Simulation summary

We ran r2SCAN meta-GGA on AlP (space group No. 136) (uniaxial strain ∥ [001]: +3%) (remark: without LO-TO splitting) and found that its highest optical phonon frequency at Γ is 455 cm-1.
We ran DFT (PBEsol) on Zn4SSe3 (space group No. 115) (remark: without LO-TO splitting) and found that its highest optical phonon frequency at Γ is 298 cm-1.
When Zn6S3SeTe2 (space group No. 156) is calculated with PET-OMAD-S (machine-learned potential) (remark: without LO-TO splitting), the highest optical phonon frequency at Γ is 328 cm-1.
When AlZnSbTe (space group No. 160) (uniaxial strain ∥ [1-100]: -1%) is calculated with DFT (PBEsol) (remark: without LO-TO splitting), the highest optical phonon frequency at Γ is 321 cm-1.
Experimentally, C2HgN2 (I-42d) at ambient pressure has a highest zone-centre phonon of 2194 cm⁻¹ (infrared spectroscopy). When C2HgN2 (space group No. 122) (at 1.5 gigapascals) is calculated with PET-OMAD-S+D3(BJ) (machine-learned potential) (remark: without LO-TO splitting), the highest optical phonon frequency at Γ is 2238 cm-1.
We ran r2SCAN meta-GGA on Mg2Cs2Si2O7 (space group No. 162) (remark: without LO-TO splitting) and found that its highest optical phonon frequency at Γ is 862 cm-1.
We ran DFT (PBEsol) on AlGaN2 (space group No. 129) ([110]–[001] shear strain: +4.5%) (remark: without LO-TO splitting) and found that its highest optical phonon frequency at Γ is 714 cm-1.
We ran PET-OMat-S (machine-learned potential) on Ga2Ag2S3Te (space group No. 5) (ε_biax = -1.5% in the (010) plane) (remark: without LO-TO splitting) and found that its highest optical phonon frequency at Γ is 324 cm-1.
When CaAl2Ge2O8 (space group P-3) is calculated with rigid-ion Morse (force field) (remark: without LO-TO splitting), the highest optical phonon frequency at Γ is 974 cm-1.
We ran PET-MAD-S 1.6+D3(BJ) (machine-learned potential) on In2Cu2S3Te (space group No. 5) ([100]–[010] shear strain: +1.2%) (remark: without LO-TO splitting) and found that its highest optical phonon frequency at Γ is 311 cm-1.
We ran DFT (PBEsol) on CrMo3 (space group No. 71) (remark: without LO-TO splitting) and found that its highest optical phonon frequency at Γ is 284 cm-1.
When CdMg2N2 (space group No. 139) (in the unit cell of Mg2ZnN2) is calculated with PET-OMat-S (machine-learned potential) (remark: without LO-TO splitting), the highest optical phonon frequency at Γ is 809 cm-1.
When ZnPt2Mo (space group No. 123) is calculated with PET-OMat-S (machine-learned potential) (remark: without LO-TO splitting), the highest optical phonon frequency at Γ is 221 cm-1.
We ran HSE06 hybrid DFT on Al4InSbAs4 (space group No. 160) (remark: without LO-TO splitting) and found that its highest optical phonon frequency at Γ is 382 cm-1.
When Al2InP2As (space group No. 119) is calculated with PET-OMat-S (machine-learned potential) (remark: without LO-TO splitting), the highest optical phonon frequency at Γ is 412 cm-1.
We ran HSE06 hybrid DFT on RuCrZrTa (space group No. 99) (remark: without LO-TO splitting) and found that its highest optical phonon frequency at Γ is 266 cm-1.
When Nb6C2ON3 (space group No. 8) (ε_biax = +1.2% in the (001) plane) is calculated with DFT (PBEsol) (remark: without LO-TO splitting), the highest optical phonon frequency at Γ is 710 cm-1.
When GaInAg2Te4 (space group No. 121) is calculated with r2SCAN meta-GGA (remark: without LO-TO splitting), the highest optical phonon frequency at Γ is 208 cm-1.
We ran MACE-MPA-0 (machine-learned potential) on Sc3HfN4 (space group Cmmm) (remark: without LO-TO splitting) and found that its highest optical phonon frequency at Γ is 610 cm-1.
When Rb2ThAu2S4 (space group C2/m) is calculated with MACE-MPA-0+D3(BJ) (machine-learned potential) (remark: without LO-TO splitting), the highest optical phonon frequency at Γ is 277 cm-1.
We ran DFT (PBEsol) on ZnBe3S2Se2 (space group No. 160) (ε_biax = -4.5% in the (0001) plane) (remark: without LO-TO splitting) and found that its highest optical phonon frequency at Γ is 641 cm-1.
When SrCsSb (space group No. 129) is calculated with PET-OMat-S+D3(BJ) (machine-learned potential) (remark: without LO-TO splitting), the highest optical phonon frequency at Γ is 137 cm-1.
When Sc3P2Se (space group No. 71) is calculated with HSE06 hybrid DFT (remark: without LO-TO splitting), the highest optical phonon frequency at Γ is 341 cm-1.
We ran HSE06+D3 on LiBO2 (space group No. 15) (remark: without LO-TO splitting) and found that its highest optical phonon frequency at Γ is 1304 cm-1.